Simulation summary

orthorhombic NaTaO3 (space group Pnma) was studied in HSE, where its theoretical minimum direct energy gap equals 4.093 eV. Experiment gives NaTaO3 (Pnma) a band gap of 4.0 eV (perovskite, powder, solid-state synthesis at 850 °C).

A 2D sheet of PAsO4 (space group Pnma) (1L) was studied in rev-vdW-DF2, where its E_vac − E_VBM equals 8.9 eV.

The neutral point defect Cd_i in Cd3Sc (space group P63/mmc) (24 atoms per supercell) was studied in GGA-PBEsol, where its average DOS within approximately ±0.4 eV of the Fermi level equals 0.513 states/eV per atom.

Within GGA-PBE, the (010) surface plane of ordered MgS0.6Se0.4 (space group Cm) (6.1 Å thick film) (remark: doubtful: it includes the strain energy of another functional's geometry) is found to have a surface energy of 0.5 J m⁻².

BaLi4P2 (space group I41/amd) was studied in AM05, where its electron effective mass m* equals 0.65 mₑ.

Within PBE+D3(BJ), AlGa5P6 (space group Cm) is found to have a theoretical bandgap of 1.7 eV.

Within r²SCAN, the (110) surface plane of MgAgAs-type hafnium nickel tin (10.8 Å thick film) is found to have a work function φ of 4.3 eV.

Within GGA-PBEsol, fcc thorium is found to have a mean atomic volume of 30 Å³ per atom. In experiments on it, the volume is 32.86 Å³/atom (diffraction).

Within GGA-PBEsol, Bi substituting for Ta in TaWMoN3 (space group P3m1) (1 in 4) is found to have a substitution energy of 6.3 eV.

VScSi2 (space group Pmc21) was studied in PET-OMat-S (machine-learned potential), where its incompressibility equals 126 GPa.

The point defect F_O (site 2 of 3) in Hf2SrBaO6 (space group Imm2) (x_F = 16.7%) was studied in r²SCAN (remark: doubtful), where its net spin magnetization integrated over the cell equals 0.084 Bohr magnetons and its max. atomic spin moment ms equals 0.013 Bohr magnetons.

The (001) surface plane of KSbSe2 (space group P2/c) (6.3 Å thick film) was studied in DFT-LDA (remark: doubtful: it includes the strain energy of another functional's geometry), where its surface energy equals 0.2 J m⁻².

A neutral Ga interstitial in GaAl3B2As6 (space group Cm) (36-atom cell) was studied in GGA-PBE, where its theoretical widest DOS gap near the Fermi level EF equals 0.367 eV and its theoretical energy separation between the highest filled and lowest empty states equals 0.000 eV.

The (11-20) surface plane of SnCoMn (space group P63/mmc) (4.3 Å thick film) was studied in GGA-PBEsol, where its average DOS within approximately ±0.2 eV of the Fermi level equals 0.871 states/eV per atom, its spin polarization near EF equals -21.65 % and its max. atomic spin moment ms equals 3.063 Bohr magnetons.

GaIn2AsSb2 (space group P3m1) was studied in r²SCAN, where its unit-cell parameter a equals 4.436 angstrom, its c equals 10.88 angstrom, its mass density equals 5.533 g/cm^3, its average nearest-neighbour interatomic distance equals 2.661 angstrom and its minimum atomic pair distance r_min equals 2.638 angstrom.

The (110) surface plane of ZB gallium(III) arsenide (16.3 Å thick film) was studied in GGA-PBE, where its E_vac − E_VBM equals 4.9 eV. In experiments on the (110) surface of GaAs (F-43m), the ionisation energy is 5.4 eV (single crystal, (110) face, cleaved surface, photoelectric yield spectra).